{"formula": "La3CSb (110) surface", "sg": "Pm-3m, no. 221", "xc": "r2SCAN+rVV10", "work function [eV]": 2.5}
{"formula": "RuGe20Te2", "sg": "P-3m1, no. 164", "xc": "r2SCAN+rVV10", "magnetic moment [μB/atom]": 0.0}
{"formula": "LaNi9Ge4", "sg": "I4/mcm, no. 140", "xc": "r2SCAN", "volume [Å³/atom]": 13}
{"formula": "Sc6RuTe2 (10-10) surface", "sg": "P-62m, no. 189", "xc": "LDA", "work function [eV]": 3.3}
{"formula": "TaGaAs (10-1) surface", "sg": "C2/m, no. 12", "xc": "r2SCAN", "surface energy [J/m2]": 1.1}
{"formula": "LiGeSeS", "sg": "P2_1, no. 4", "xc": "r2SCAN+D4", "magnetic moment [μB/atom]": 0.0}
{"formula": "In5RhTe3O18", "sg": "C2", "xc": "G0W0 with spin-orbit coupling", "calculated band gap [eV]": 2.1}
{"formula": "GaBAs2", "sg": "I-42d, no. 122", "xc": "r2SCAN", "formation energy [eV/atom]": -0.2}
{"formula": "CaTh4(AsO4)6", "sg": "P1, no. 1", "xc": "r2SCAN", "shear modulus [GPa]": 35, "Young's modulus [GPa]": 88}
{"formula": "ullmannite-type IrSbS", "xc": "r2SCAN+rVV10", "volume [Å³/atom]": 19, "lab value": "IrSbS (Pca21): volume 18.23 Å³/atom (diffraction)"}
{"formula": "BaCN2 (101) surface", "sg": "I4/mcm, no. 140", "xc": "r2SCAN", "surface energy [J/m2]": 0.6}
{"formula": "AcCo2Al9 (10-11) surface", "sg": "P6/mmm, no. 191", "case": "non-spin-polarized", "xc": "r2SCAN", "surface energy [J/m2]": 1.4}